DFT results

Within DFT-PBEsol, the (11-20) surface of RuIr [P-6m2] (5.4 Å film) is found to have an average DOS within approximately ±0.2 eV of the Fermi level of 1.625 states/eV per atom. Within DFT-r2SCAN, the hexagonal MnSb(11-20) surface [P6_3/mmc, No. 194] (8.0 Å film) is found to have an average DOS within approximately ±0.4 eV of the Fermi level of 0.436 states/eV per atom, a spin polarization near the Fermi level of 17.92 % and a maximum site-projected spin moment of 4.044 μB. Within SevenNet-0 (machine-learned potential), trigonal CuAlTe2 [P3m1, No. 156] is found to have a ΔHf of -0.3 eV/atom. Bi substituting for Ti in 1T-TiSe2 [P-3m1] (1 in 9) was studied in r2SCAN+rVV10, where its average DOS within approximately ±0.4 eV of the Fermi level equals 0.244 states/eV per atom. the trigonal ordered Mg0.25Cd0.25Zn0.5O(11-20) surface [P3m1, No. 156] (8.4 Å film) was studied in DFT-PBE, where its E_surf equals 0.8 J/m². the monoclinic NaScSi2O6(001) surface [C2/c, No. 15] (10.3 Å film) was studied in MACE-MPA-0 (machine-learned potential), where its E_surf equals 1.2 J/m². Within PBE0@PBE, the (010) surface of orthorhombic BaCl2 [Pnma] (7.0 Å film) is found to have an electron affinity χ of 1.2 eV. Within DFT-HSE06, a neutral sulfur-on-selenium antisite (S_Se) in trigonal Sn3S2Se [P-3m1, No. 164] (24-atom cell) (remark: doubtful: the k-points may have missed a band edge, or a crossing of bands) is found to have a calculated largest spacing between adjacent energy levels near the Fermi level of 0.333 eV and a calculated E_gap (HOMO-LUMO) of 0.333 eV. In the lab, YScO3 (phase not stated) shows a band gap of 5.8 eV (film, co-sputtered on Ge). Nitrogen replacing oxygen (N_O) (site 1 of 2) in rhombohedral YScO3 [R32, No. 155] (1 in 18) was studied in DFT-HSE06, where its calculated largest spacing between adjacent energy levels near the Fermi level equals 2.581 eV, its calculated E_gap (HOMO-LUMO) equals 2.486 eV, its total spin magnetic moment of the cell equals 1 μB and its maximum site-projected spin moment equals 0.552 μB. Experiment gives the (110) surface of GaAs (F-43m) an ionisation energy of 5.5 eV (zinc blende, single crystal, (110) face, cleaved in UHV). Within HSE06@PBE, the (110) surface of zinc-blende GaAs [F-43m] (12.1 Å film) is found to have an ionisation energy of 5.3 eV. Germanium replacing boron (Ge_B) in KBBF (KBe2BO3F2) (1 in 4) was studied in DFT-PBE, where its total spin magnetic moment of the cell equals 1 μB. In experiments on BaO (Fm-3m), the ionisation energy is 5 eV (photoemission threshold). The (001) surface of rock-salt BaO [Fm-3m] (16.8 Å film) was studied in HSE06@PBE, where its ionisation energy equals 4.3 eV. A (11-20) film of CoAg (about 8 Å thick, with Pd for the outermost Ag) was studied in DFT-PBE, where its magnetic moment equals 0.9 μB/atom. As measured, GaSe (P-6m2) has an ionisation energy of 5.4 eV (ultraviolet photoemission in ultrahigh vacuum). Within PBE+D4, a 2D sheet of beta-GaSe (4 layers) is found to have an ionisation energy of 5.3 eV. A neutral phosphorus-on-gallium antisite (P_Ga) in orthorhombic ordered Ga0.4Al0.6P [Imm2, No. 44] (30-atom cell, from the pure elements) was studied in DFT-PBEsol, where its formation energy equals 2.5 eV. Within DFT (LDA), TlGaPAs [R3m] is found to have a ΔHf of -0.1 eV/atom. Within PBE+D3(BJ), a sheet of HfNbSe4 [P2/m] (2 layers) is found to have an electron work function of 5.0 eV. The (110) surface of Pb4SSe3 [P4/mmm] (9.1 Å film) was studied in r2SCAN+rVV10, where its ionisation energy equals 4.5 eV. Within DFT-r2SCAN, OsFeNi6 [C2/m] is found to have an average DOS within approximately ±0.4 eV of the Fermi level of 1.026 states/eV per atom, a spin polarization near the Fermi level of -29.70 % and a maximum site-projected spin moment of 3.254 μB. the tetragonal PtPdSi(100) surface [I-4m2, No. 119] (4.1 Å film) was studied in PW91 (remark: doubtful: it includes the strain energy of another functional's geometry), where its E_surf equals 1.4 J/m². GeSi2 [Cm] was studied in HSE06@PBE, where its calculated largest spacing between adjacent energy levels near the Fermi level equals 0.943 eV and its calculated E_gap (HOMO-LUMO) equals 0.943 eV. Within DFT (LDA), a neutral Mg-on-Si antisite in MgAl2SiO6 [P-3m1] (40-atom cell) (remark: doubtful: the moment doesn't fit the electron count, so bands are partly filled on this k-mesh) is found to have a calculated largest spacing between adjacent energy levels near the Fermi level of 3.557 eV and a calculated E_gap (HOMO-LUMO) of 0.000 eV. Within DFT-PBE, the orthorhombic MgZr2TiBi2(100) surface [Immm, No. 71] (6.3 Å film) (remark: doubtful: the cell's symmetry or starting geometry may have kept it from a lower structure) is found to have an electron work function of 3.8 eV. rhombohedral SnSb2Te4 [R-3m, No. 166] was studied in r2SCAN+rVV10, where its calculated Eg equals 0.3 eV.